| crystal | symmetry | case | theory | remark | result | expt. |
|---|---|---|---|---|---|---|
| TaNbN2 | P3m1 | - | PET-OMat-S (machine-learned potential) | - | elastic constant C11 209.9 GPa; elastic constant C12 200.6 GPa; elastic constant C13 197.0 GPa; elastic constant C33 439.0 GPa; elastic constant C44 -65.17 GPa | - |
| hexagonal CaHgPbSe3 (calcium mercury lead selenide) | P-6, No. 174 | - | DFT-PBE | - | formation energy -0.50 eV/atom | - |
| trigonal SnPt2S6 (tin platinum sulfide) | P-3m1, No. 164 | - | PBE+D3(BJ) | - | volume 19.2 Å³/atom | - |
| Heusler TiCo2Sn | Fm-3m | +2% uniaxial strain along [110] | DFT-PBE | - | net magnetic moment 0.50 μB/atom | unstrained TiCo2Sn (Fm-3m): saturation moment per atom 0.49 μB |
| orthorhombic CaCO3 | Pnma, No. 62 | +1.6% equibiaxial strain in (001) | HSE06@PBE | - | computed smallest direct gap 7.083 eV | - |
| tetragonal NbTiN2 (niobium titanium nitride) | P4/mmm, No. 123 | - | rev-vdW-DF2 | - | elastic constant C13 129.3 GPa; elastic constant C33 655.2 GPa; elastic constant C44 122.0 GPa; Poisson's ratio (Hill average) 0.267; longitudinal speed of sound in a polycrystal 8.697 km/s; transverse speed of sound in a polycrystal 4.902 km/s | - |
| cubic TaK2AsO6 | Fm-3m, No. 225 | - | DFT-PBEsol | - | static dielectric constant 27.9 | - |
| rhombohedral intermetallic Co3PdNi3 | R3, No. 146 | - | DFT-PBEsol | - | density of states within about 0.2 eV of the Fermi level 1.045 states/eV per atom; spin polarisation near the Fermi level -70.93 %; largest spin moment on one atom 1.702 μB | - |
| trigonal intermetallic FeCoNi | P3m1, No. 156 | - | DFT-PBE | - | formation energy 0.02 eV/atom | - |
| TaTiV2O8 | Cm | -2% biaxial strain in the (001) plane | CHGNet 0.3.0 (machine-learned potential) | - | volume 12.5 Å³/atom | - |
| cubic intermetallic ErZnPb | F-43m, No. 216 | -3% equibiaxial strain in (001) | DFT-PBEsol | not the ground state | density 10.35 g/cm³; mean distance to the nearest neighbour 2.842 Å; shortest distance from Zn to its first shell of neighbours 2.842 Å; longest distance from Zn to its first shell of neighbours 2.842 Å; strain normal to the (001) plane 2.060 % | - |
| rhombohedral CdSnSeTe | R3m, No. 160 | - | DFT (LDA) | - | bulk modulus 59 GPa | - |
| monoclinic Y2ScInN4 (yttrium scandium indium nitride) | C2/m, No. 12 | +2% equibiaxial strain in (100) | DFT-HSE06 | - | computed smallest direct gap 2.495 eV | - |
| LuAgV4O12 | P-1 | +1% biaxial strain in the (001) plane, other dimensions held | DFT-PBEsol | doubtful | mean electron effective mass 2.55 m_e | - |
| 1T-TiSe2 | P-3m1, No. 164 | - | r2SCAN+rVV10 | - | lowest optical phonon at the zone centre (negative if imaginary) 144.4 cm⁻¹ | - |
| Li8CrO6 | P63cm | - | DFT-r2SCAN | - | largest spin moment on one atom 1.840 μB | - |